Computed values

crystal  symmetry  case  functional  remark  result  expt.
As1 Cu3 S4  Pmn2₁  -  PBEsol  -  volume 17.7 Å³ per atom  volume = 18.37 Å³/atom (diffraction)
Li2BaSiS4  I-42m  -  r²SCAN  -  magnetization M 0.00 Bohr magnetons per atom  -
N16 Pa15 Ta1  Im3̄m  NSP calculation  r²SCAN  -  ΔEf -1.73 eV/atom  -
Al1 Cu1 Hg2 Se4  I4̄  -  r²SCAN  -  shear elastic modulus 21 GPa; modulus of elasticity in tension 56 GPa  -
Hf2Zr3N4  P-3m1  (10-13) surface  RPBE  -  DFT-RPBE CO adsorption energy -2.761 eV  -
rutile SnO2  P42/mnm  -  derived from a search for surface states (r2SCAN)  may differ on a face or cut of like energy  surface-to-bulk band gap ratio (semilocal DFT) 70 %  -
β-PtO₂  Pnnm  point defect Agᵢ  r²SCAN  -  relaxation volume of one Ag interstitial 20.3 Å3; ΔM_tot of the cell on adding one Ag atom 0.00 μB  -
Ca4Al6O13  I-43m  (110) surface  r²SCAN  may be polar  γ_surf 1.64 J/m2  -
(121) Pt1 S1 surface  P4₂/m  -  the study of adsorption in HSE06+D4 (starting from r2SCAN+rVV10's structures)  -  energy of adsorption of oxygen from D4-corrected HSE06 1.46 eV; CO adsorption energy (HSE06+D4) -1.97 eV; E_ads(O) − E_ads(CO) (HSE06+D4) 3.43 eV  -
HfNiAl  P-62m  -  r²SCAN  -  ΔEf -0.68 eV/atom  -
In11 Mo12 O48 V1  Cmmm  -  HSE06  -  volumetric mass density 6.31 g/cm^3; formation energy with respect to competing phases 15 meV/atom  -
CdInPSe  R3m  -  r²SCAN  -  volume 27.1 Å³ per atom  -
Mg6CdIn  P-6m2  (20-21) surface  r²SCAN  -  γ_surf 0.68 J/m2  -
Zr5Ti7O24  Pc  interstitial Ag  the study of a defect (r2SCAN, against HSE06's band edges)  -  formation energy of the defect with the Fermi level at mid-gap, under growth conditions that favour it 3.80 eV; formation energy of the interstitial with the Fermi level at midgap, referenced to the pure element 3.80 eV  -
Au2 Ca1 O4  I4₁/a  -  r²SCAN  -  volumetric mass density 9.09 g/cm^3; formation energy with respect to competing phases -215 meV/atom; cohesive energy per atom 4.14 eV/atom  -
(102̄) B1 Fe1 Mn1 surface  C2/m  -  r²SCAN  -  γ_surf 2.52 J/m2  -
(110) O5 Ti3 surface  C2/m  -  r²SCAN  -  electron work function 3.88 eV  -
Cd2 O8 Ti3  C2/m  -  HSE06  -  calculated bandgap energy 4.18 eV  -
(211) Ga1 Si1 Ta4 surface  P4/mcc  -  r²SCAN  -  electron work function 4.45 eV  -
Cu2ZnSnSe2S2  Fmm2  -  r²SCAN  -  bulk modulus K 70 GPa  -
B1 O3 Tl3  P6₃/m  -  HSE06  -  HSE06 bulk modulus 22 GPa; shear modulus calculated with the HSE06 hybrid functional 12 GPa; Young's modulus E from the HSE06 hybrid functional 30 GPa  -
(112̄0) Ag17 Hg1 Pt9 surface  R3m  -  r²SCAN  -  electron work function 4.51 eV  -
O5 Sc2 Ti1  Cmc2₁  gap: HSE06, wavelength: 589, thickness: 500  r2SCAN with independent particles and HSE06's gap, where absorption reaches 1 per μm  by direct transitions alone, 0.06 eV above the indirect gap  photon energy at which the absorption coefficient reaches 1 μm⁻¹ 5.04 eV  -
Fe7 Tc2  P3̄m1  -  r²SCAN  -  ΔEf 0.09 eV/atom  -
(0001) Li3 Ni4 Si2 surface  P3̄m1  NSP calculation  r²SCAN  -  γ_surf 0.78 J/m2  -
N2 Tm3  P3̄m1  -  r2SCAN+D4  4f moments left out  magnetization M 0.00 Bohr magnetons per atom  -
Ag1 Ba2 Te4  P4̄m2  -  r²SCAN  -  magnetization M 0.00 Bohr magnetons per atom  -
Ca1 O4 Ta1  P1̄  -  r2SCAN+rVV10  -  ΔEf -3.01 eV/atom  -
Y3AsTe3  P21/m  -  r2SCAN+rVV10  -  volumetric mass density 5.50 g/cm^3; formation energy with respect to competing phases 53 meV/atom; cohesive energy per atom 5.05 eV/atom; Fermi-level density of states 0.07 per eV per atom  -
As3 Ge3 Rb1  Pnma  -  G0W0@r2SCAN  -  calculated Eg^QP (G₀W₀) 1.36 eV  -
P2 Sr1  P2₁/c  -  HSE06  -  calculated bandgap energy 1.44 eV  band gap = 1.3 eV (UV-vis spectroscopy)
Bi2 Mg1 O6 Sn1  R3  -  HSE06  -  calculated bandgap energy 4.20 eV  -